| crystal | symmetry | system | functional | remark | V/N [Å³ per atom] | measured |
|---|---|---|---|---|---|---|
| Ca₂N₂H | No. 15 | - | hybrid DFT (HSE06) | - | 14.8 | - |
| NbMnCoGa | No. 216 | - | MACE-MPA-0 (machine-learned potential) | - | 13.5 | - |
| orthorhombic magnesium silicon nitride | No. 33 | - | MACE-MPA-0 (machine-learned potential) | - | 10.9 | - |
| CaSn₄ | No. 139 | - | DFT-LDA | - | 28.9 | - |
| NbW3Ti2C3 | P3m1 | - | DFT (PBEsol) | - | 12.6 | - |
| zinc carbodiimide | No. 166 | -1.6% (112̄0) biaxial strain | mBEEF | - | 10.8 | unstrained ZnCN2 (I-42d): volume = 13.16 Å³/atom (293 K, diffraction) |
| hexagonal boron nitride | - | - | r2SCAN+rVV10 | - | 8.8 | volume = 9.04 Å³/atom (diffraction) |
| Zr₃S₃Se₂Te | No. 8 | -0.75% (001) biaxial strain | r2SCAN+D3(BJ) | - | 25.1 | - |
| ZrTeS₄ | No. 10 | - | r2SCAN+D3(BJ) | - | 23.8 | - |
| Mg₂Au₂Al | No. 12 | - | DFT (r2SCAN) | - | 18.7 | - |
| Ba₃SnTi₂O₉ | No. 164 | - | DFT (PBEsol) | - | 13.0 | - |
| Sc₆AsP₂S₃ | No. 12 | - | hybrid DFT (HSE06) | - | 18.4 | - |
| IrSbAs | No. 14 | - | DFT (r2SCAN) | - | 19.9 | - |
| TiWC | No. 31 | - | DFT-LDA | - | 12.1 | - |
| SrRhGa | P4/nmm | -1.5% biaxial strain in the (001) plane | DFT-LDA | - | 21.9 | - |
| Ta₂Ru₃In | No. 123 | - | HISS+SOC | - | 15.6 | - |
| GaBAs₂ | No. 115 | under an applied pressure of 12 GPa | PET-OMAD-S+D3(BJ) (machine-learned potential) | - | 15.7 | - |
| cobaltous sulfide | No. 129 | - | r2SCAN+D3(BJ) | - | 15.6 | CoS (P63/mmc): volume = 12.66 Å³/atom (diffraction) |
| rubidium bisulfide | No. 11 | +1.5% (010) biaxial strain | r2SCAN+D3(BJ)-ATM | - | 26.3 | - |
| rubidium hexafluoridobromate(V) | No. 166 | - | DFT (r2SCAN) | - | 16.5 | - |
| Zr₄SnC₂As | No. 187 | - | DFT (PBEsol) | - | 16.8 | - |
| TaIrGe | No. 216 | +0.8% (110) biaxial strain | SevenNet-l3i5 (machine-learned potential) | - | 18.3 | - |
| FeCo₃Pt₂ | No. 10 | - | hybrid DFT (HSE06) | doubtful | 13.6 | - |
| InGa₂N₂As | No. 44 | - | hybrid DFT (HSE06) | - | 15.9 | - |